First-principles data

formula & symmetry & case & method & remark & volume [Å³ per atom] & expt. \\
\hline
trigonal GST-124 & - & - & rev-vdW-DF2 & - & 31.1 & - \\
Ni-W compound NiW2 & Fm-3m & - & r2SCAN+rVV10 & - & 15.6 & - \\
Ti-W compound Ti2W3 & Fmmm & (010) in-plane biaxial strain of -2.25% & EAM (force field) & - & 16.1 & - \\
Cd2SSe & P3m1 & P3m1 order with 38% unlike pairs & Stillinger-Weber (force field) & - & 26.2 & - \\
platinum palladium selenide (PtPdSe4) & P21/c & (001) in-plane biaxial strain of +0.5% & rev-vdW-DF2 & - & 22.4 & - \\
hafnium tungsten molybdenum nitride (HfW2MoN4) & P-3m1 & (10-10) in-plane biaxial strain of +1.5% & MACE-MPA-0 (machine-learned potential) & - & 10.7 & - \\
Ga2Al4As3Sb3 & Cm & - & DFT (LDA) & - & 25.1 & - \\
AgTlSn2As4 & I-4 & at 3 GPa & PET-MAD-S 1.6+D3(BJ) (machine-learned potential) & - & 26.8 & - \\
monoclinic WO3 & P21/c & -0.8% biaxial strain in the (001) plane & PET-OMat-S (machine-learned potential) & doubtful & 14.2 & unstrained WO3 (P21/c): volume = 13.22 Å³/atom (diffraction) \\
Co3PdGeSi3 & Pm & - & PET-OMat-S (machine-learned potential) & - & 13.0 & - \\
Pt3PdGeSi3 & Pm & (100) in-plane biaxial strain of +3% & optB88-vdW & - & 16.4 & - \\
potassium lanthanum tin oxide (KLaSn2O6) & P4/mmm & - & CHGNet 0.3.0 (machine-learned potential) & - & 13.9 & - \\
lutetium orthotantalate & P-421m & - & DFT-PBEsol & - & 12.7 & LuTaO4 (P2/c): volume = 11.92 Å³/atom (diffraction) \\
columbium & - & pressure: 15 GPa & ADP (force field) & - & 16.6 & Nb (Im-3m) at ambient pressure: volume = 18.07 Å³/atom (diffraction) \\
C3Si2 & R3m & (0001) in-plane biaxial strain of +0.5% & PET-OMAD-S (machine-learned potential) & - & 9.8 & - \\
tetrataenite (NiFe) & - & - & PET-OMat-S (machine-learned potential) & - & 11.2 & volume = 11.49 Å³/atom (diffraction) \\
sodium copper fluoride (NaCu3F7) & C2/c & - & PET-OMat-S (machine-learned potential) & - & 12.5 & volume = 12.06 Å³/atom (diffraction) \\
gallium indium aluminum phosphide (Ga2InAlP4) & P3m1 & - & DFT-PBEsol & - & 21.5 & - \\
CrMoCN & P-6m2 & at 8 GPa & DFT-r2SCAN & - & 9.0 & - \\
MnFe2CoB2 & Cm & +0.8% biaxial strain in the (001) plane & DFT-PBE & - & 8.9 & - \\
aluminum tantalum carbide (Al2Ta3C5) & C2/m & - & DFT-PBE & - & 10.7 & - \\
CaCu5-type lanthanum pentanickel & - & - & PW91 & - & 14.3 & volume = 14.46 Å³/atom (diffraction) \\
SnGe3O8 & C2/m & -0.5% uniaxial strain along [001] & rigid-ion Morse (force field) & - & 10.0 & - \\
SnSi3 & P3m1 & -0.8% uniaxial strain along [11-20] & PET-OMAD-S (machine-learned potential) & - & 23.2 & - \\
PdNi3GeSi3 & Pm & (100) in-plane biaxial strain of -1.5% & DFT-PBEsol & - & 12.7 & - \\
Bi5SbSe3Te3 & P3m1 & - & GFN1-xTB (tight binding) & - & 27.9 & - \\
gallium aluminum arsenide (Ga2AlAs3) & Imm2 & - & DFT-PBEsol & - & 23.1 & - \\
cesium strontium chloride & Cm & uniaxially strained by -1.5% along [100] & PET-OMAD-S+D3(BJ) (machine-learned potential) & doubtful & 33.9 & - \\
Ga5P2As2Sb & Cm & (001) in-plane biaxial strain of -3% & DFT-PBEsol & - & 21.8 & - \\
Na-Cd compound NaCd & Pmmn & uniaxially strained by -2.4% along [100] & WC & - & 23.5 & - \\
CuAu-type PtNi & - & pressure: 16 GPa & MEAM (force field) & - & 12.2 & - \\
strontium titanium oxide & R3m & - & PET-OMat-S (machine-learned potential) & - & 12.4 & SrTiO3 (Pm-3m): volume = 11.85 Å³/atom (diffraction) \\